DFT results

chalcopyrite CuInSe2 (I-42d), (110) surface, 6.1 Å film / DFT-r2SCAN / avg. NN distance r_NN 2.413 Å / slab thickness between the outermost nuclei 4.536 Å / shortest interatomic distance 2.336 Å
perovskite CaMnO₃ (Pnma), (100)-oriented surface, 5.3 Å film / DFT-PBEsol (remark: not the ground state) / magnetic moment per atom 0.60 μB per atom
rock-salt PbTe / DFT-HSE06 / theoretical largest energy gap near the Fermi level 1.099 eV / theoretical energy gap between occupied and unoccupied states 1.099 eV [measured: band gap = 0.31 eV (rock salt, 300 K)]
CrSiTe3 (R-3) / DFT-HSE06 / theoretical largest energy gap near the Fermi level 0.772 eV / theoretical energy gap between occupied and unoccupied states 0.772 eV / largest on-site spin moment 3.486 Bohr magnetons [measured: band gap = 0.4 eV (layered rhombohedral R-3, single crystal, 300 K, UV-visible absorption), ordered moment = 2.86 μB (layered rhombohedral, single crystal, for Cr, 2 K, dc magnetization)]
MgSnCTe, thin (11-20)-oriented layer, about 8 Å thick (on the ordered crystal's own axes), with S for the outermost Te / DFT-PBE (remark: doubtful: the gap is so narrow that the bands may be crossed or inverted) / theoretical bandgap energy 0.04 eV
bcc Fe / DFT-PBE / average DOS within approximately ±0.2 eV of the Fermi level 0.962 states/eV per atom / mean Fermi velocity ⟨v_F⟩ 3.965 10⁵ m/s / spin polarization near the Fermi level 47.85 % / largest on-site spin moment 2.205 Bohr magnetons [measured: ordered moment = 2.2 μB (for Fe, polarized neutron diffraction)]
ordered Ge₀.₂Si₀.₈C (I-4), In replacing Ge (In_Ge), 1 in 4 / DFT-PBEsol / substitutional energy 2.68 eV
Al2PAs (R3m), (11-20) surface, 6.0 Å film / DFT-PBE / electron affinity (EA) 5.08 eV
Ga₄NP₃ (P-4m2) / DFT-PBE / theoretical largest energy gap near the Fermi level 0.504 eV / theoretical energy gap between occupied and unoccupied states 0.504 eV
ordered ZrSi₀.₅Ge₀.₅ (Pmn2₁), (100)-oriented surface, 7.6 Å film / DFT-PBEsol / average DOS within approximately ±0.2 eV of the Fermi level 0.496 states/eV per atom
Zr2GeSiO8 (I-4) / DFT-PBE / ρ_calc 5.460 g/cm^3 / avg. NN distance r_NN 1.800 Å / cell length a 4.842 Å / mean interatomic distance between zirconium and its 8 nearest neighbouring atoms 2.226 Å
WMoSeTe3 (P3m1), neutral Te vacancy (site 3 of 3), 24-atom cell, from the pure elements / SevenNet-0 (machine-learned potential) (remark: doubtful: it includes the strain energy of another functional's geometry) / defect formation enthalpy ΔH_f 1.71 eV
HfSTe (P6₃mc), 2D slab, 4 layers / DFT-PBE (remark: doubtful) / WF 5.16 eV
ordered AgGa₀.₅Al₀.₅O₂ (P-3m1), Ge replacing Ga (Ge_Ga), 1 in 4 / DFT-PBE (remark: doubtful: it includes the strain energy of another functional's geometry) / substitutional energy 1.33 eV
ordered Ga₀.₈Al₀.₂Sb (Cm) / DFT-r2SCAN / average volume per atom 29.0 Å3/atom
BaCo2As2 (I4/mmm), (101) surface, 7.3 Å film / DFT-PBE / theoretical bandgap energy 0.00 eV [measured: bulk BaCo2As2 (I4/mmm): band gap = 0 eV (a metal, no gap)]
AlIn3Sb4 (Pm-3m) / r²SCAN+D4 (remark: doubtful: it includes the strain energy of another functional's geometry) / energy of mixing ΔE_mix (reference states: InSb and AlSb, both in space group Fm-3m) 25.87 meV per atom
Y₃NbO₇ (Cmcm) / DFT-PBE / reciprocal of the direction-averaged inverse hole effective mass 2.042 mₑ
PbS, thin (001)-oriented layer, about 15 Å thick, with Sn for the outermost Pb / PBEsol+U / ionization potential (IP) 4.49 eV
ScInAl2Zn2O8 (Pm) / WC / ΔH_f -2.50 eV/atom
PdPt₃ (Pm-3m) / WC / G_VRH 64.02 GPa / polycrystalline Young's modulus (Hill) 177.7 GPa / Γ-point frequency of the computational cell's topmost phonon branch 203.6 cm^-1 / Voigt-Reuss-Hill Poisson ratio ν_VRH 0.388 / longitudinal wave velocity of the polycrystalline aggregate 4.271 km/s / transverse acoustic velocity v_T in polycrystalline form 1.828 km/s
CaHfNi₂C₂ (P-4m2), neutral Hf vacancy (V_Hf), 24-atom cell / DFT (LDA) / average DOS within approximately ±0.4 eV of the Fermi level 0.452 states/eV per atom
CaAg (Cmcm), (001) surface, 18.3 Å film / DFT-PBEsol / average DOS within approximately ±0.2 eV of the Fermi level 0.556 states/eV per atom
B₆N₅P (Cm), O replacing N (O_N) (site 3 of 5), 1 in 15 / DFT-PBE / substitutional energy 1.92 eV
wurtzite CdTe, (11-20)-oriented surface, 6.9 Å film / DFT-PBEsol / ionization potential (IP) 5.48 eV [measured: CdTe (F-43m): ionisation energy = 5.9 eV (photoemission threshold)]
ordered Na₀.₅Li₀.₅NbO₃ (R3) / DFT-r2SCAN / theoretical bandgap energy 4.43 eV
ordered Ta₀.₅Nb₀.₅O₂ (Pmmm) / DFT (LDA) / average DOS within approximately ±0.4 eV of the Fermi level 0.421 states/eV per atom
filled skutterudite EuRu₄P₁₂, neutral Eu self-interstitial (Euᵢ), 34-atom cell / DFT-r2SCAN / net spin magnetic moment per cell 18.68 Bohr magnetons / largest on-site spin moment 6.619 Bohr magnetons
MgCr2O4 (Fd-3m), neutral Cr-on-Mg antisite, 28-atom cell / DFT-r2SCAN (remark: not the ground state) / net spin magnetic moment per cell 28 Bohr magnetons / largest on-site spin moment 3.602 Bohr magnetons
KRbAu2 (Fm-3m), (110) surface, 5.8 Å film / DFT-PBE / avg. NN distance r_NN 3.368 Å / slab thickness between the outermost nuclei 3.525 Å / shortest interatomic distance 3.281 Å
rock-salt AlN, (001)-oriented surface, 8.1 Å film / DFT-PBE / ionization potential (IP) 4.80 eV [measured: AlN (P63mc): ionisation energy = 9.5 eV (air-exposed epitaxial film, unchanged after sputter and anneal, synchrotron ARUPS)]
Hf₂CN (P-3m1), (10-10)-oriented surface, 5.5 Å film / DFT (LDA) / average DOS within approximately ±0.2 eV of the Fermi level 0.770 states/eV per atom